crystal  space group  case  theory  remark  highest Γ-point phonon frequency [1/cm]  lab value
cinnabar CdTe  -  +1.2% isotropic strain within the (10-10) plane  DFT (PBEsol)  without LO-TO splitting  163  unstrained CdTe (F-43m): highest zone-centre phonon = 141 cm⁻¹ (Raman scattering)
RbHI2  #140  -  DFT (PBEsol)  without LO-TO splitting  899  -